Comparing methods with experiment: volume

C6H3ClF3NO (P21/c): calculated: r²SCAN+rVV10 11.28 Å³/atom | expt.: 11.95 Å³/atom (120 K, diffraction)
Cs3Nb2AsSe11 (Cc): calculated: DFT-PBEsol 30.78 Å³/atom; DFT-r2SCAN 33.01 Å³/atom; DFT (LDA) 28.8 Å³/atom | expt.: 31.08 Å³/atom (diffraction)
Cu12As4S13 (I-43m): calculated: DFT-PBEsol 17.5 Å³/atom; PET-OMAD-S (machine-learned potential) 17.49 Å³/atom; DFT-r2SCAN 18.02 Å³/atom | expt.: 18.24 Å³/atom (diffraction)
o′-P2O5: calculated: r²SCAN+rVV10 12.16 Å³/atom | expt.: 11.50 Å³/atom (233 K, diffraction); 11.69 Å³/atom (diffraction)
La3Co2Sn7 (Cmmm): calculated: DFT-r2SCAN 24.73 Å³/atom; DFT-PBE 24.94 Å³/atom; DFT-PBEsol 23.82 Å³/atom | expt.: 24.28 Å³/atom (diffraction)
KAuF4 (I4/mcm): calculated: DFT-r2SCAN 17.03 Å³/atom; DFT (LDA) 15.25 Å³/atom; DFT-PBE 18.6 Å³/atom | expt.: 17.01 Å³/atom (diffraction)
C34H28N4 (C2/m): calculated: MACE-MPA-0+D3(BJ) (machine-learned potential) 10.05 Å³/atom; DFT (LDA) 8.584 Å³/atom; r²SCAN+rVV10 9.61 Å³/atom | expt.: 10.25 Å³/atom (296 K, diffraction)
Eu5Sn2As6 (Pbam): calculated: PBE+U 28.9 Å³/atom; r²SCAN+rVV10 26.85 Å³/atom | expt.: 27.68 Å³/atom (150 K, diffraction)
Hg3ZrSe2Br6 (P21/c): calculated: DFT-HSE06 32.24 Å³/atom; DFT-r2SCAN 31.14 Å³/atom; DFT-PBEsol 29.74 Å³/atom | expt.: 29.88 Å³/atom (diffraction)
Li6Yb(BO3)3 (P21/c): calculated: DFT-r2SCAN 9.69 Å³/atom | expt.: 9.71 Å³/atom (diffraction)
Cs3BS3 (P21/c): calculated: DFT-r2SCAN 34.09 Å³/atom; DFT-HSE06 34.93 Å³/atom; r²SCAN+rVV10 32.44 Å³/atom | expt.: 33.02 Å³/atom (diffraction)
KVO3 (Pbcm): calculated: BLYP 17.56 Å³/atom; PBE0 16.26 Å³/atom; DFT-r2SCAN 15.67 Å³/atom | expt.: 15.87 Å³/atom (diffraction)
C6H11N3O6 (P-1): calculated: r²SCAN+rVV10 8.66 Å³/atom | expt.: 9.32 Å³/atom (173 K, diffraction)
alpha-MgH2 (P42/mnm): calculated: DFT-HSE06 10.06 Å³/atom; PBE0 10.06 Å³/atom; DFT (LDA) 9.708 Å³/atom | expt.: 10.27 Å³/atom (diffraction)
K2CuP2O7 (P-421m): calculated: DFT-r2SCAN 14.88 Å³/atom; r²SCAN+rVV10 14.59 Å³/atom; r²SCAN+U 14.87 Å³/atom | expt.: 14.76 Å³/atom (100 K, diffraction)
C5H3BrO2 (Pna21): calculated: r²SCAN+rVV10 11.95 Å³/atom | expt.: 12.50 Å³/atom (173 K, diffraction)